NbSiSb in P4/nmm; r²SCAN; crystallographic density D<sub>x</sub>: 7.35 g cm⁻³; cohesive energy: 5.01 eV/atom; D(E<sub>F</sub>): 0.157 per eV per atom
CsLaO<sub>2</sub> in P6<sub>3</sub>/mmc; PBE; crystallographic density D<sub>x</sub>: 5.86 g cm⁻³; formation energy ΔE<sub>cp</sub> relative to the most competing phases: -46 meV per atom; cohesive energy: 5.35 eV/atom
Cd<sub>3</sub>O<sub>2</sub>Cl<sub>2</sub> in P2<sub>1</sub>/c; HSE06; calculated band gap: 2.68 eV
lithium platinate in C2/m, no spin; r²SCAN; crystallographic density D<sub>x</sub>: 7.67 g cm⁻³; cohesive energy: 4.39 eV/atom
TlMgVO<sub>4</sub> in R3; r²SCAN; net spin moment: 0.00 μB per atom
Sr<sub>2</sub>AsF in P3m1; r²SCAN; atomic volume: 29.8 Å^3/atom
LaFe4Sb12 in Im-3; r²SCAN; crystallographic density D<sub>x</sub>: 7.84 g cm⁻³; formation energy ΔE<sub>cp</sub> relative to the most competing phases: 46 meV per atom; cohesive energy: 3.26 eV/atom; D(E<sub>F</sub>): 0.23 per eV per atom
LiIr in P6<sub>3</sub>/mmc; r²SCAN; atomic volume: 13.3 Å^3/atom [lab value: LiIr (P-6m2): volume = 13.36 Å³/atom (diffraction)]
Sc(OH)<sub>2</sub>Br in P-1; r2SCAN+rVV10; crystallographic density D<sub>x</sub>: 3.56 g cm⁻³; formation energy ΔE<sub>cp</sub> relative to the most competing phases: -5 meV per atom; cohesive energy: 4.78 eV/atom
chromium dioxide in I-42d; r2SCAN+U; crystallographic density D<sub>x</sub>: 2.78 g cm⁻³; D(E<sub>F</sub>): 0.06 per eV per atom [lab value: CrO2 (rutile, P42/mnm): density = 4.89 g/cm³ (X-ray density)]
Ca3EuN2H2 in #6; r²SCAN; atomic volume: 16.3 Å^3/atom
α-LiErO<sub>2</sub>; PBE; shear elastic modulus: 56 GPa; Young's modulus: 142 GPa
vacancy-ordered double perovskite Rb2SnBr6 in Fm-3m; HSE06; calculated band gap: 2.23 eV
Mn<sub>2</sub>ReO<sub>7</sub> in R-3m; r²SCAN; maximum local moment m<sub>max</sub>: 3.99 μB; saturation magnetization: 0.00 T; energy gain of the FM state over the most stable alternative spin configuration: -8 meV per magnetic atom
ScMgIn in P6<sub>3</sub>/mmc; PBEsol; atomic volume: 21.5 Å^3/atom
Mn<sub>2</sub>O<sub>3</sub>(OH) in C2/m; r2SCAN+U; ΔE<sub>f</sub>: -1.75 eV/atom